DFT results

compound, space group, method, volume [Å³/atom], measured
monoclinic GdBO3, No. 11, r2SCAN+rVV10, 11.4, GdBO3 (P63/mmc): volume = 12.60 Å³/atom (diffraction)
orthorhombic Tc2LaNaO6, No. 31, r2SCAN+rVV10, 11.8, -